Formula; Symmetry; System; experimental value; Functional; Remark; Result
monoclinic BaSnS₂; P2₁/c, #14; on the r2SCAN+rVV10 structure; band gap = 2.4 eV (monoclinic); r2SCAN0; -; calculated electronic band gap 3.21 eV
α-Dy; -; -; ordered moment = 9.5 μB (for Dy, same in ferromagnetic and helical states, neutron diffraction); r2SCAN; 4f moments left out; Dy spin moment 0.35 μB
tetragonal ScAg₂; I4/mmm, #139; -; -; HSE06; -; volume per atom 18.8 Å^3/atom
antifluorite Rb2O; Fm-3m; -; volume = 25.52 Å³/atom (diffraction); optB88-vdW; -; volume per atom 25.7 Å^3/atom
α-Ca; -; -; longitudinal speed of sound = 4180 m/s (fcc (A1), 348 K), transverse speed of sound = 2.21 km/s (fcc (A1), 348 K), Debye temperature = 230 K (fcc); vdW-DF-cx; -; "longitudinal wave velocity vl 4.14 km/s; transverse acoustic velocity 2.23 km/s; Debye temperature θD 209 K"
monoclinic Na₂Ti₃O₇; P2₁/m, #11; -; -; HSE06+D3; without LO-TO splitting; highest optical phonon frequency at Γ 958 1/cm
Ti3AlC2; P63/mmc; -; a = 3.079, c = 18.589 Å (polycrystal, Rietveld refinement); PBE+D3; -; "a 3.045 angstrom; cell length c 18.423 angstrom"
BaAl4Se7; Pc; -; volume = 25.32 Å³/atom (93 K, diffraction); PBE0; -; volume per atom 26.9 Å^3/atom